First-principles data

We ran PET-OMAD-S (machine-learned potential) on LiO [P-62m] (uniaxial strain ∥ [1-100]: +1%) and found that its energy relative to the unstrained cell is 0.350 meV/atom and its uniaxial stress, positive in tension is 1.395 GPa.
When Zr2CaSrN4 [P4mm] is calculated with r2SCAN meta-GGA, the formation energy is -1.56 eV/atom.
When hexagonal FeInO3 (external pressure of 12 GPa) is calculated with r2SCAN meta-GGA (remark: not the ground state), the density of states within about 0.2 eV of the Fermi level is 0.182 states/eV per atom, the spin polarisation near the Fermi level is 59.12 % and the largest spin moment on one atom is 3.957 μB.
We ran LDA (VWN) on GeSc2STe3 [R3m] and found that its density of states within about 0.2 eV of the Fermi level is 0.271 states/eV per atom.
We ran PET-OMAD-S (machine-learned potential) on GaAl2B2N5 [Imm2] and found that its formation energy is -1.00 eV/atom.
We ran rVV10 on Hf3S5Te [P31m] and found that its elastic constant C13 is 9.04 GPa, its elastic constant C33 is 34.01 GPa, its elastic constant C44 is 8.43 GPa and its Poisson's ratio (Hill average) is 0.232.
When TiCr2 [Fd-3m] (+1.5% biaxial strain in the (001) plane) is calculated with HSE06 hybrid DFT, the volume is 13.1 Å³/atom. Experimentally, unstrained TiCr2 (P63/mmc) has a volume of 14.05 Å³/atom (diffraction).
We ran HSE06 hybrid DFT on BiZrY [P4/nmm] and found that its volume is 26.4 Å³/atom.